Calculated properties

Q: What does DFT-r2SCAN give for hexagonal W3MoC4 [P-6m2]?
A: The volume is 10.4 Å³ per atom.

Q: What does r²SCAN+U give for monoclinic Cu(HSO4)2 [P2_1/c]?
A: The density is 2.95 g/cm³ and the energy above competing phases is 14 meV/atom.

Task: estimate the DFT-r2SCAN result for the (100) surface of SmN [Fm-3m] (remark: 4f levels left out).
Answer: ionization energy 3.18 eV

Task: estimate the DFT-r2SCAN result for rhombohedral SrTeI6 [R-3].
Answer: shear modulus 7 GPa and Young's modulus 19 GPa

Task: estimate the DFT (LDA) result for orthorhombic Sr2LaCu2ZnSi3 (001) [Cmcm].
Answer: work function 1.95 eV

Task: estimate the B3LYP result for triclinic LiCd11Zn11BO24 [P1].
Answer: magnetic moment 0.00 μB per atom

Task: estimate the DFT-r2SCAN result for monoclinic TmCrO4Cl [C2/m].
Answer: formation energy -2.56 eV per atom

Task: estimate the DFT-HSE06 result for orthorhombic SrSi6N8 [Pmn2_1].
Answer: calculated band gap 3.15 eV
Measurements on SrSi6N8 (Imm2) find a band gap of 3.6 eV (powder, diffuse reflectance edge).